Simulation summary

1. β-mercury sulfide (space group F-43m): PBEsol crystallographic density Dx 7.583 g/cc, nearest-neighbor distance averaged over all atoms 2.548 Å, lattice parameter along the a axis 5.885 Å, average Hg-site bond length (4 nearest neighbors) 2.548 Å; vs experimental value: density 7800 kg/m³ (metacinnabar), a = 5.85 Å (cF8)
2. RbYS2 (space group R-3m): PBEsol crystallographic density Dx 3.745 g/cc, nearest-neighbor distance averaged over all atoms 2.877 Å, lattice parameter along the a axis 4.019 Å, cell parameter along the c axis 22.68 Å, average Rb-site bond length (6 nearest neighbors) 3.278 Å; vs experimental value: a = 4.044 Å (X-ray diffraction)
3. Li2AgSn (space group F-43m): PBEsol crystallographic density Dx 5.866 g/cc, nearest-neighbor distance averaged over all atoms 2.806 Å, lattice parameter along the a axis 6.481 Å, average Ag-site bond length (8 nearest neighbors) 2.806 Å; vs experimental value: a = 6.552 Å (Li2EX series)
4. CaNi2Si2 (space group I4/mmm): PBEsol crystallographic density Dx 4.754 g/cc, nearest-neighbor distance averaged over all atoms 2.438 Å, lattice parameter along the a axis 3.948 Å, cell parameter along the c axis 9.577 Å, average Ca-site bond length (18 nearest neighbors) 3.131 Å; vs experimental value: a = 3.987, c = 9.672 Å (diffraction)
5. K2ClF (space group P4/mmm): PBEsol crystallographic density Dx 2.167 g/cc, nearest-neighbor distance averaged over all atoms 2.940 Å, mean nearest-neighbour (NN) distance of chlorine for a coordination number of 6 2.940 Å, mean nearest-neighbour (NN) distance of fluorine for a coordination number of 6 2.940 Å
6. K2PtCl6-type rubidium hexachlorotitanate: r²SCAN crystallographic density Dx 2.884 g/cc, nearest-neighbor distance averaged over all atoms 2.614 Å, lattice parameter along the a axis 9.979 Å, average Ti-site bond length (6 nearest neighbors) 2.352 Å; vs experimental value: density 2.92 g/cm³ (298 K), a = 9.94 Å (K2PtCl6 type (J1_1))
7. In (space group I4/mmm), +1% uniaxial strain along [100]: PBEsol crystallographic density Dx 7.451 g/cc, nearest-neighbor distance averaged over all atoms 3.276 Å, average lateral strain -0.511 %; vs experimental value: unstrained In (A6, I4/mmm): density 7.31 g/cm³ (298 K)
8. AlSb (aluminum antimonide), biaxially strained by +3% in the (110) plane: PBEsol crystallographic density Dx 4.062 g/cc, nearest-neighbor distance averaged over all atoms 2.686 Å, minimum first-shell distance around Al 2.686 Å, longest Al–neighbour distance in the first coordination sphere 2.723 Å, out-of-plane strain normal to (110) -1.708 %; vs experimental value: unstrained AlSb (cubic, F-43m): density 4.26 g/cm³ (298 K)
9. W2RhAl5 (space group P4/mmm): PBEsol crystallographic density Dx 8.523 g/cc, nearest-neighbor distance averaged over all atoms 2.690 Å, lattice parameter along the a axis 3.804 Å, cell parameter along the c axis 8.152 Å, average Rh-site bond length (12 nearest neighbors) 2.721 Å
10. LaLiGe (space group P6_3mc): PBEsol crystallographic density Dx 5.331 g/cc, nearest-neighbor distance averaged over all atoms 2.801 Å, lattice parameter along the a axis 4.528 Å, cell parameter along the c axis 7.665 Å, average Li-site bond length (3 nearest neighbors) 2.635 Å
11. antifluorite sodium selenide (space group Fm-3m): PBEsol crystallographic density Dx 2.665 g/cc, nearest-neighbor distance averaged over all atoms 2.935 Å, lattice parameter along the a axis 6.778 Å, average Na-site bond length (4 nearest neighbors) 2.935 Å; vs experimental value: density 2.58 g/cm³ (CaF2 type), a = 6.823 Å (antifluorite)
12. MoRhCo2 (space group P4/mmm): PBEsol crystallographic density Dx 10.87 g/cc, nearest-neighbor distance averaged over all atoms 2.567 Å, lattice parameter along the a axis 3.673 Å, cell parameter along the c axis 3.586 Å, average Mo-site bond length (12 nearest neighbors) 2.577 Å
13. Zr2CN (space group P4/nmm), superlattice with a 2 + 2 repeat: PBEsol crystallographic density Dx 7.049 g/cc, nearest-neighbor distance averaged over all atoms 2.275 Å, lattice parameter along the a axis 3.259 Å, cell parameter along the c axis 9.250 Å, mean nearest-neighbour (NN) distance of carbon for a coordination number of 6 2.300 Å, mean nearest-neighbour (NN) distance of nitrogen for a coordination number of 6 2.315 Å
14. RuCoNiAl3 (space group P4mm): PBEsol crystallographic density Dx 6.841 g/cc, nearest-neighbor distance averaged over all atoms 2.494 Å, lattice parameter along the a axis 2.925 Å, cell parameter along the c axis 8.499 Å, average Co-site bond length (14 nearest neighbors) 2.658 Å
15. antifluorite lithium sulfide: PBEsol crystallographic density Dx 1.652 g/cc, nearest-neighbor distance averaged over all atoms 2.466 Å; vs experimental value: density 1.66 g/cm³ (given as specific gravity)
16. Ti3AlC (space group Pm-3m), -0.75% biaxial strain in the (001) plane: r²SCAN crystallographic density Dx 4.240 g/cc, nearest-neighbor distance averaged over all atoms 2.244 Å, minimum first-shell distance around Ti 2.068 Å, longest Ti–neighbour distance in the first coordination sphere 2.090 Å, out-of-plane strain normal to (001) 0.334 %